compound & space group & case & functional & remark & result & experiment \\
\hline
Co$_3$MnPt$_2$ & C2/m & - & MACE-MPA-0 (machine-learned potential) & - & formation energy -0.10 eV/atom & - \\
ordered Cd$_{0.75}$Hg$_{0.25}$Te & Pc & - & PBEsol & - & volume 34.3 Å³/atom & - \\
TiAl3-type Pt$_3$V & - & - & PBEsol & - & theoretical band gap 0.00 eV & - \\
C$_6$H$_{18}$Cr$_2$N$_{12}$ & R-3 & [1-100] axis strained uniaxially by +1.6% & r2SCAN & - & largest spin moment on one atom 2.699 μB & - \\
AsSbSc & P4/nmm & - & LDA & doubtful: it includes the strain energy of another functional's geometry & formation energy -0.62 eV/atom & - \\
AlAuCu$_2$ & P4/mmm & - & r2SCAN & - & lattice constant a 3.777 Å; lattice constant c 3.833 Å; density 10.66 g/cm³; mean distance to the nearest neighbour 2.671 Å; shortest distance from Au to another atom 2.671 Å & - \\
NbS2 & R-3m & -3% uniaxial strain along [11-20] & rVV10 & - & theoretical band gap 0.00 eV & unstrained NbS2 (P63/mmc): band gap = 0 eV (a metal, no gap) \\
AlCr$_4$Mo & F-43m & +1.5% strain along [110], no Poisson relaxation & r2SCAN & - & mean distance to the nearest neighbour 2.514 Å; shortest distance from Al to its first shell of neighbours 2.787 Å; longest distance from Al to its first shell of neighbours 2.939 Å & - \\
O$_5$Ti$_4$ & I4/m & -2% biaxial strain parallel to (001) & LDA & doubtful & density of states within about 0.2 eV of the Fermi level 0.383 states/eV per atom & - \\
Cu3Ge & Pm-3m & +1.5% shear strain between [001] and [110] & MS1 & - & theoretical band gap 0.00 eV & - \\
UAl2 & Fd-3m & +3% uniaxial strain along [001] & optB88-vdW & - & net magnetic moment 0.81 μB/atom & - \\
Ge$_{20}$H$_{46}$N$_2$O$_2$Zn$_2$ & P-1 & - & r2SCAN+D3(BJ) & doubtful & hole mass (harmonic mean over directions) 1.665 m_e & - \\
GaIn$_6$Sb$_7$ & R3 & - & r2SCAN & - & bulk modulus 44 GPa & - \\
C$_7$H$_8$As$_2$O$_2$ & Cc & - & r2SCAN+rVV10 & doubtful: it includes the strain energy of another functional's geometry & formation energy -0.11 eV/atom & - \\
FeMn$_2$Pd$_2$Pt & P4mm & [110] axis strained uniaxially by +3% & r2SCAN & not the ground state & lattice constant a 2.926 Å; lattice constant c 10.38 Å; density 10.72 g/cm³; mean distance to the nearest neighbour 2.658 Å; shortest distance from Fe to its first shell of neighbours 2.619 Å; longest distance from Fe to its first shell of neighbours 2.926 Å & - \\
Au$_3$FrK$_2$Sb$_2$ & R-3m & - & PBEsol & - & volume 31.2 Å³/atom & - \\